Calculated properties

| Crystal | Symmetry | measured | Method | Result |
|---|---|---|---|---|
| Cr4As3 | Cm | - | DFT-r2SCAN | mean net atomic charge of Cr from Bader analysis 0.85 e; mean net atomic charge of As from Bader analysis -1.14 e |
| LaNi2Si | P63/mmc | LaNi2Si (R-3m): volume 17.63 Å³/atom (293 K, diffraction) | DFT-r2SCAN | V/N 17 Å3/atom |